Q: What does RPBE give for monoclinic SrTiGeO$_{5}$ in P2$_{1}$/c?
A: The calculated widest gap near the Fermi level is 2.962 eV and the calculated gap between filled and empty levels is 2.962 eV.

Q: What does GGA-PBEsol give for a neutral Te vacancy (next to 2 Bi and 1 Sb) in a sheet of Bi$_{2}$Sb$_{2}$SeTe$_{5}$ (20-atom cell)?
A: The calculated widest gap near the Fermi level is 0.347 eV and the calculated gap between filled and empty levels is 0.347 eV.

Q: What does rSCAN give for Cd substituting for Al (next to 2 As and 2 P) in Al3PAs2 in Imm2 (1 in 15)?
A: The calculated widest gap near the Fermi level is 1.749 eV and the calculated gap between filled and empty levels is 0.000 eV.

Q: What does LDA give for Ga substituting for Sn in 2H-SnS2 in P-3m1 (1 in 9) (remark: doubtful)?
A: The calculated widest gap near the Fermi level is 0.850 eV.
As measured, SnS2 (P-3m1) has a band gap of 2.1 eV (n-type).

Q: What does r²SCAN give for a Cu atom occupying a Zn lattice site (site 3 of 3) in trigonal Zn$_{3}$In$_{2}$S$_{6}$ in P3m1 (1 in 9) (remark: doubtful)?
A: The calculated widest gap near the Fermi level is 1.104 eV.
As measured, Zn3In2S6 (P3m1) has an optical gap of 2.74 eV (extrapolated as for an indirect gap, at room temperature, by diffuse reflectance, on a powder).

Task: estimate the rev-vdW-DF2 result for tetragonal GeO in P4/nmm.
Answer: calculated widest gap near the Fermi level 1.070 eV and calculated gap between filled and empty levels 1.070 eV

Task: estimate the WC result for monoclinic LiGaSiO$_{4}$ in C2/m.
Answer: calculated widest gap near the Fermi level 3.553 eV and calculated gap between filled and empty levels 3.553 eV

Task: estimate the HSE06@PBE result for monoclinic Sn$_{3}$Si$_{3}$N$_{8}$ in Pm.
Answer: calculated widest gap near the Fermi level 2.835 eV and calculated gap between filled and empty levels 2.835 eV

Task: estimate the HSE result for a Ba atom occupying a Rb lattice site (site 1 of 2) in rhombohedral Rb$_{2}$Sn$_{2}$O$_{3}$ in R-3m (1 in 8).
Answer: calculated widest gap near the Fermi level 1.311 eV, calculated gap between filled and empty levels 0.000 eV and largest spin moment on one atom 0.041 μB

Q: What does HSE06@PBE give for Zn substituting for Hg in MgHgIn4S8 in F-43m (1 in 4)?
A: The calculated widest gap near the Fermi level is 1.966 eV and the calculated gap between filled and empty levels is 1.966 eV.

Task: estimate the revPBE result for a two-dimensional structure of CrCl$_{3}$.
Answer: calculated widest gap near the Fermi level 1.766 eV and calculated gap between filled and empty levels 1.766 eV

Task: estimate the GGA-PBEsol result for La4Y2O9 in P-1.
Answer: calculated widest gap near the Fermi level 3.789 eV and calculated gap between filled and empty levels 3.789 eV

Q: What does PBE0@PBE give for YIn2Ga9N12 in P1?
A: The calculated widest gap near the Fermi level is 2.949 eV and the calculated gap between filled and empty levels is 2.949 eV.

Q: What does HSE06@PBE give for a neutral S antisite on the Se site (S(Se)) in Mo2SSeTe2 in P3m1 (24-site supercell)?
A: The calculated widest gap near the Fermi level is 0.949 eV and the calculated gap between filled and empty levels is 0.949 eV.

Q: What does GGA-PBEsol give for a C atom occupying a Ge lattice site in 2H-SiGe (1 in 24)?
A: The calculated widest gap near the Fermi level is 0.255 eV and the calculated gap between filled and empty levels is 0.255 eV.
As measured, Si0.5Ge0.5 (alloy, amorphous) has an optical gap of 1.45 eV (film, hydrogenated a-Si,Ge:H, about 50 at.% Ge, glow discharge, Tauc plot).

Task: estimate the GGA-PBE result for tetragonal Li$_{3}$PS$_{4}$ in I-42m.
Answer: calculated widest gap near the Fermi level 2.826 eV and calculated gap between filled and empty levels 2.826 eV

Task: estimate the MS2 result for a neutral Mg vacancy (site 1 of 2) in Mg2CdHgTe4 in Pm (32-atom cell) (remark: doubtful: the moment doesn't fit the electron count, so bands are partly filled on this k-mesh).
Answer: calculated widest gap near the Fermi level 0.899 eV and calculated gap between filled and empty levels 0.000 eV

Task: estimate the GGA-PBE result for CdZnO2 in P3m1.
Answer: calculated widest gap near the Fermi level 0.356 eV and calculated gap between filled and empty levels 0.038 eV

Task: estimate the HSE06@PBE result for AlSb in I-4m2 (under +1.6% of biaxial strain in the (001) plane).
Answer: calculated widest gap near the Fermi level 1.545 eV and calculated gap between filled and empty levels 1.545 eV
Experiment gives unstrained AlSb (F-43m) a band gap of 1.6 eV (300 K).

Q: What does GGA-PBE give for Cd2MnS3 in P3m1 (remark: not the ground state)?
A: The calculated widest gap near the Fermi level is 0.334 eV and the calculated gap between filled and empty levels is 0.334 eV.

Task: estimate the revPBE result for rhombohedral B$_{2}$AsSb in R3m.
Answer: calculated widest gap near the Fermi level 0.800 eV and calculated gap between filled and empty levels 0.800 eV

Q: What does HSEsol give for W4Se7Te in P3m1?
A: The calculated widest gap near the Fermi level is 1.157 eV and the calculated gap between filled and empty levels is 1.157 eV.

Task: estimate the HSE06@PBE result for an In atom occupying a Ga lattice site (site 1 of 2) in trigonal GaAlN$_{2}$ in P3m1 (1 in 8).
Answer: calculated widest gap near the Fermi level 3.687 eV and calculated gap between filled and empty levels 3.687 eV

Task: estimate the HSE06@PBE result for tetragonal ReNCl$_{4}$ in I4 (remark: doubtful).
Answer: calculated widest gap near the Fermi level 2.041 eV

Q: What does GGA-PBE give for MgZnAl4O8 in P1?
A: The calculated widest gap near the Fermi level is 3.262 eV and the calculated gap between filled and empty levels is 3.262 eV.

Q: What does PBE+D3(BJ) give for Sn substituting for Al (site 2 of 4) in Al4Te2SeS in P3m1 (1 in 16)?
A: The calculated widest gap near the Fermi level is 0.615 eV and the calculated gap between filled and empty levels is 0.000 eV.

Task: estimate the HSE06@PBE result for a neutral Si-on-Ge antisite (6-fold site) in rhombohedral GeSi$_{2}$N$_{4}$ in R3m (28-atom cell).
Answer: calculated widest gap near the Fermi level 4.122 eV and calculated gap between filled and empty levels 4.122 eV

Q: What does HSE give for a neutral Y-on-Al antisite in trigonal YAl$_{2}$N$_{3}$ in P-3m1 (24-atom cell)?
A: The calculated widest gap near the Fermi level is 1.596 eV and the calculated gap between filled and empty levels is 1.596 eV.

Q: What does HSEsol give for P substituting for S (site 1 of 3) in La3AgSiS7 in P63 (3.57% P)?
A: The calculated widest gap near the Fermi level is 1.713 eV, the calculated gap between filled and empty levels is 0.942 eV, the net spin moment of the cell is 1 μB and the largest spin moment on one atom is 0.303 μB.

Task: estimate the GGA-PBE result for rhombohedral HfSiC$_{2}$ in R3m.
Answer: calculated widest gap near the Fermi level 1.298 eV and calculated gap between filled and empty levels 1.298 eV

Task: estimate the LAK result for an Ag atom occupying a Cd lattice site in rhombohedral CdInAlO$_{4}$ in R3m (1 in 4).
Answer: calculated widest gap near the Fermi level 0.981 eV and calculated gap between filled and empty levels 0.000 eV

Q: What does GGA-PBEsol give for a Ru atom occupying a Ta lattice site in monoclinic TaNbO$_{5}$ in Pm (under +2.4% of biaxial strain in the (001) plane (on the ordered crystal's own axes), 1 in 4) (remark: doubtful)?
A: The calculated widest gap near the Fermi level is 0.608 eV.